At the SevenNet-l3i5 (machine-learned potential) level, ordered Hf0.4Zr0.6O2 [R-3m] shows an atomic volume of 11 Å³/atom.
At the PET-MAD-S 1.6 (machine-learned potential) level, Pb2CaTa3O9 [P4/mmm] (+0.5% biaxial strain in the (001) plane) shows an atomic volume of 13 Å³/atom.
According to PBE, Sn3Ge8Si3 [Cm] (+1.5% uniaxial strain along [001]) has an atomic volume of 26 Å³/atom.
At the PET-MAD-S 1.6 (machine-learned potential) level, MgPbSSe [P3m1] shows an atomic volume of 24 Å³/atom.
According to WC, MoSnS4 [Imma] (at 0.5 GPa) has an atomic volume of 22 Å³/atom.
According to r2SCAN+rVV10, Ir3Hf [Pm-3m] has an atomic volume of 15 Å³/atom. Experimentally, Ir3Hf (Pm-3m) has a volume of 15.13 Å³/atom (diffraction).
At the PBE level, L12 MnNi3 shows an atomic volume of 12 Å³/atom. Experiment gives it a volume of 11.60 Å³/atom (diffraction).
At the PBE level, Ti2SrBaO6 [Pm] (+3% uniaxial strain along [100]) shows an atomic volume of 13 Å³/atom.
According to PW91, Ta2ScLuO8 [Cm] (-3% uniaxial strain along [100]) has an atomic volume of 14 Å³/atom.
At the PBE+U level, Mg2SiO4 [Fd-3m] shows an atomic volume of 10 Å³/atom. Measurements on Mg2SiO4 (Fd-3m) find a volume of 9.36 Å³/atom (diffraction).
At the r2SCAN level, ZnPtSeTe [P4/mmm] shows an atomic volume of 20 Å³/atom.
At the PBEsol level, Zn3HgS3Se [P3m1] shows an atomic volume of 21 Å³/atom.
According to PBEsol, Ni5Pt4Fe2Mn [Pmmm] (-2% uniaxial strain along [100]) has an atomic volume of 12 Å³/atom.
At the PET-OMAD-S (machine-learned potential) level, ZrTaWN3 [P3m1] shows an atomic volume of 11 Å³/atom.
According to PBEsol, CsTe2Se6 [R-3m] has an atomic volume of 34 Å³/atom.
At the r2SCAN level, rock-salt InN [Fm-3m] shows an atomic volume of 13 Å³/atom. Experimentally, InN (P63mc) has a volume of 15.39 Å³/atom (diffraction).
According to PET-MAD-S 1.6 (machine-learned potential), vacancy-ordered double perovskite SnCs2Cl6 has an atomic volume of 32 Å³/atom. Experiment gives it a volume of 30.77 Å³/atom (diffraction).
At the PET-OMat-S (machine-learned potential) level, Co3RuN [C2] shows an atomic volume of 11 Å³/atom.
At the LAK level, NbYO4 [Cmmm] (at 3 GPa) shows an atomic volume of 13 Å³/atom. In the lab, NbYO4 (C2/c) at ambient pressure shows a volume of 12.22 Å³/atom (diffraction).
According to r2SCAN, delta-HfN has an atomic volume of 12 Å³/atom. In the lab, it shows a volume of 11.53 Å³/atom (diffraction).
According to PBEsol, Al2Ga3InN6 [Cm] (-3% biaxial strain in the (010) plane) has an atomic volume of 11 Å³/atom.
At the LDA level, rock salt TiN (+3% biaxial strain in the (110) plane) shows an atomic volume of 9 Å³/atom. As measured, unstrained TiN (Fm-3m) has a volume of 9.51 Å³/atom (diffraction).
At the rev-vdW-DF2 level, FeSnS3 [R3m] (remark: not the ground state) shows an atomic volume of 19 Å³/atom.
At the PBEsol level, monoclinic ZrO2 [P21/c] (-1.5% biaxial strain in the (001) plane) shows an atomic volume of 11 Å³/atom. As measured, unstrained ZrO2 (P21/c) has a volume of 11.74 Å³/atom (diffraction).
At the PET-OMat-S (machine-learned potential) level, In3P2As [I-4m2] (-0.8% biaxial strain in the (100) plane) shows an atomic volume of 27 Å³/atom.
At the vdW-DF-cx level, HfSeTe [P2/m] (+2.4% uniaxial strain along [100]) shows an atomic volume of 28 Å³/atom.
According to PET-OMat-S (machine-learned potential), ThRu2 [Fd-3m] has an atomic volume of 19 Å³/atom. Measurements on it find a volume of 18.67 Å³/atom (diffraction).
According to r2SCAN+rVV10, Ge3SiC2 [P3m1] (at 2 GPa) has an atomic volume of 15 Å³/atom.
At the PBE level, AuCoMoTi [P4mm] (-0.8% biaxial strain in the (001) plane) shows an atomic volume of 15 Å³/atom.
According to PET-OMat-S (machine-learned potential), MoNiSr2O6 [Fm-3m] has an atomic volume of 13 Å³/atom. In the lab, MoNiSr2O6 (I4/m) shows a volume of 12.16 Å³/atom (diffraction).
According to EAM (force field), Al5AgTi2 [P2] has an atomic volume of 17 Å³/atom.
At the SevenNet-0 (machine-learned potential) level, AlInO3 [R-3c] shows an atomic volume of 10 Å³/atom.